Simulation summary

CdZn5S6 [P3m1]
functional: GGA-PBEsol
volume: 20.0 Å³ per atom

hexagonal Na3Bi [P63/mmc]
functional: SevenNet-l3i5 (machine-learned potential)
volume: 31.8 Å³ per atom

CO2 [P6222]
functional: r²SCAN
volume: 8.1 Å³ per atom
experiment: CO2 (Pa-3): volume 14.82 Å³/atom (150 K, diffraction)

PtCoB2 [P21/m]
functional: GGA-PBE
volume: 9.5 Å³ per atom

spinel Ni2GeO4, +1.6% biaxial strain in the (001) plane
functional: PET-OMat-S (machine-learned potential)
volume: 10.4 Å³ per atom

Al3PAs2 [P3m1], +1.2% biaxial strain in the (0001) plane
functional: GGA-PBEsol
volume: 22.5 Å³ per atom

Pb2Si6C5Ge3 [P3m1]
functional: GFN1-xTB (tight binding)
volume: 16.7 Å³ per atom

WMoN2 [P63/mmc]
functional: GGA-PBEsol
volume: 9.9 Å³ per atom